Calculations on a (1 0 0) slab of Ag-Al compound AgAl₃ [C2/m, monoclinic] (9.6 Å film) with PBEsol (remark: doubtful: the k-mesh, or the interpolation on it, may be too coarse) yield an average DOS within approximately ±0.2 eV of the Fermi level of 0.347 states/eV per atom. With PET-OMat-S (machine-learned potential), we obtain for a neutral V_As center in InAs (indium arsenide) [Imm2, orthorhombic] (under +2.25% of biaxial strain in the (110) plane, 32-atom cell, As-rich) a defect formation energy of 2.1 eV. With PBEsol, we obtain for a film, in (001) orientation, of MgFe₂O₃ (magnesium iron oxide) (about 13 Å thick, with Ni for the outermost Fe) an average nearest-neighbor distance ⟨d_NN⟩ of 2.084 angstrom, an out-of-plane distance between the outermost atoms of 10.62 angstrom and a minimum distance d_min from a substitution site to any atom in the rest of the slab of 2.100 angstrom. Calculations on the (001) surface of MnGe [P213] (7.1 Å film) with PBE yield a magnetic moment per atom of 1.2 μB/atom. Calculations on HfZrTiSiO8 [P2] with PBE yield a computed E_g of 2.6 eV. Calculations on α-titanium with MACE-MPA-0 (machine-learned potential) yield a cell volume per atom of 17 Å³/atom. In the lab, Ti (P63/mmc) shows a volume of 17.66 Å³/atom (diffraction). With PBEsol, we obtain for cubic perovskite potassium bismuthate an elastic Debye temperature θ_D of 441.4 K. Calculations on YRe₂GeC [Cmcm, orthorhombic] with PET-OMat-S (machine-learned potential) yield an elastic Debye temperature θ_D of 315.2 K. Calculations on C15 HfZn2 [Fd-3m] with r2SCAN (remark: doubtful) yield an average DOS within approximately ±0.4 eV of the Fermi level of 0.858 states/eV per atom. With PET-OMat-S+D3(BJ) (machine-learned potential), we obtain for a Pb_Ag center in La₂IrAgSb₂ (lanthanum iridium silver antimonide) [R3m, rhombohedral] (1 in 4) a substitutional energy of 1.5 eV. Calculations on Li₂FeTe₂ (lithium iron telluride) [P4̄m2, tetragonal] with PBE (remark: not the ground state) yield a cell parameter a of 4.402 angstrom and a c lattice constant of 6.658 angstrom. Calculations on CeSn3 [Pm-3m] with PBEsol (remark: doubtful) yield a ⟨v_F⟩ of 2.640 10⁵ m/s.